Mg3LaY2Ag3 (Amm2) by vdW-DF2 -> E_form -0.3 eV per atom
V2InN (P63/mmc), on the lattice of Ti2InN by PBEsol+DMFT -> maximum dynamically screened moment of a d shell in the paramagnetic state 0.401 Bohr magnetons, maximum equal-time d-shell moment 1.902 Bohr magnetons, effective mass enhancement 1.444
InGaSeTe (P-6m2) by r2SCAN+D3(BJ) -> cell length a 4.035 Å, lattice parameter c 16.89 Å, ρ 5.456 g cm⁻³, avg. NN distance r_NN 2.634 Å
WV3O8 (Cmmm), -2% biaxial strain in the (001) plane by DFT-r2SCAN -> cell length a 6.345 Å, b 6.435 Å, lattice parameter c 5.941 Å, ρ 6.362 g cm⁻³, avg. NN distance r_NN 1.909 Å, minimum first-shell coordination distance d_min of W 1.916 Å
CaFeSi2O6 (C2/c), spins alternating (001) planes by DFT-HSE06 -> calculated E_g (direct) 3.811 eV, largest on-site spin moment 3.693 Bohr magnetons
CsLiZrF6 (P312) by vdW-DF-cx -> m_h* (harmonic average over directions) 2.634 m_0
C6H12N2PdS4 (P-1), -3% biaxial strain in the (100) plane, other dimensions held by DSH -> calculated E_g (direct) 4.877 eV
Hf2CN4 (P-3m1), +2% biaxial strain in the (0001) plane by SCAN+rVV10 -> atomic volume 12 Å³ per atom
cubic caesium lead chloride, -1% biaxial strain in the (001) plane by DFT-r2SCAN -> ρ 4.144 g cm⁻³, avg. NN distance r_NN 3.045 Å, minimum first-shell coordination distance d_min of Cl 2.805 Å, largest Cl–ligand distance in the first coordination shell 2.842 Å, lattice strain perpendicular to the (001) planes 0.298 %; vs lab value: unstrained CsPbCl3 (cubic perovskite, Pm-3m): density = 4.168 g/cm³ (323 K, X-ray density)
ScRh2Ga (Cmcm) by DFT-PBEsol -> E_form -0.8 eV per atom
Nb10PdPt (C2/m) by DFT-PBEsol -> atomic volume 17 Å³ per atom
CrCo5Cu2 (I4/mmm) by DFT-HSE06 (remark: doubtful: the cell isn't fully relaxed) -> density of states within about 0.2 eV of the Fermi energy 0.309 states/eV per atom, electron spin polarization in an energy window around E_F -4.68 %, largest on-site spin moment 3.356 Bohr magnetons
CoPt4Fe3 (I4/mmm) by DFT-r2SCAN (remark: not the ground state) -> largest on-site spin moment 3.364 Bohr magnetons
TiBi2ScO6 (R3) by MACE-MPA-0 (machine-learned potential) (remark: doubtful: it relaxed to a cell whose proportions differ from the given one's by over 8%) -> Voigt–Reuss–Hill shear modulus 36.84 GPa, Young's modulus E in the Hill approximation 96.33 GPa, elastic stiffness constant C11 179.7 GPa, elastic stiffness constant C12 90.18 GPa, elastic stiffness constant C13 37.58 GPa, elastic stiffness constant C33 107.0 GPa
layered perovskite strontium pyroniobate (Cmc21), -2.4% uniaxial strain along [001] by DFT-r2SCAN -> atomic volume 14 Å³ per atom; vs lab value: unstrained Sr2Nb2O7 (Cmc21): volume = 13.58 Å³/atom (diffraction)
Sc4ZrN5 (I4/m), +1% biaxial strain in the (100) plane by r2SCAN+SOC -> density of states within about 0.2 eV of the Fermi energy 0.145 states/eV per atom
TaSiNi12Ga2 (I4/mmm) by DFT-PBEsol -> atomic volume 11 Å³ per atom
YScAlN3 (Imm2) by r2SCAN+rVV10 (remark: doubtful: it includes the strain energy of another functional's geometry) -> E_form -1.8 eV per atom
Ga2Al2NP3 (P3m1) by DFT-r2SCAN -> m_e* 0.19 m_0
ordered Ga0.625Al0.375Bi (Amm2) by PET-OMAD-S (machine-learned potential) -> lowest zone-centre optic mode frequency (negative when imaginary) 26.92 cm⁻¹
CdTe (P42/mnm), +2.25% shear strain between [001] and [110] by DFT-HSE06 -> m_e* 0.11 m_0; vs lab value: unstrained CdTe (cubic, F-43m): electron mass = 0.096 m_e
TaV2Ni6Hg3 (Cmmm) by BEEF-vdW -> density of states within about 0.4 eV of the Fermi energy 0.997 states/eV per atom
Sr2Pt3AuSn4 (P-4m2) by SOGGA -> atomic volume 23 Å³ per atom
Nb2Mo5 (C2/m), -1.5% biaxial strain in the (001) plane by DFT-HSE06 -> density of states within about 0.2 eV of the Fermi energy 0.403 states/eV per atom, energy relative to the unstrained structure 11.09 meV/atom, average in-plane stress (σ_xx + σ_yy)/2 (tensile > 0) -7.619 GPa
HgTl2PbBr4 (C2/m), -0.5% biaxial strain in the (100) plane by DFT-PBEsol -> m_h* (harmonic average over directions) 0.436 m_0, energy relative to the unstrained structure 0.146 meV/atom, average in-plane stress (σ_xx + σ_yy)/2 (tensile > 0) -0.125 GPa
HfRh5 (Cmmm) by OFR2 -> calculated energy gap 0.0 eV
AmOBr, sheet, +2.25% biaxial strain in its plane by DFT-PBEsol (remark: without LO-TO splitting) -> ω_max(Γ) 447 cm⁻¹
RhSbS (Pmn21) by DFT-PBEsol -> E_form -0.6 eV per atom
WSSe (P3m1), +1.5% biaxial strain in the (0001) plane, other dimensions held by rev-vdW-DF2 -> calculated energy gap 0.4 eV; vs lab value: WSSe (R3m): optical gap = 1.77 eV (film, 1 layer, 295 K, micro-photoluminescence peak)
SnO (Pmn21), -1.5% biaxial strain in the (100) plane by HSE06+D3(BJ) -> atomic volume 18 Å³ per atom; vs lab value: unstrained SnO (P4/nmm): volume = 17.48 Å³/atom (diffraction)
NpB2C (R-3m) by DFT-PBEsol -> density of states within about 0.4 eV of the Fermi energy 1.247 states/eV per atom, electron spin polarization in an energy window around E_F 70.80 %, largest on-site spin moment 2.810 Bohr magnetons; vs lab value: ordered moment = 1.05 μB (for Np, 4 K, 237Np Mössbauer spectroscopy)
Co3PdNi4 (Cm) by DFT-PBEsol -> E_form 0.0 eV per atom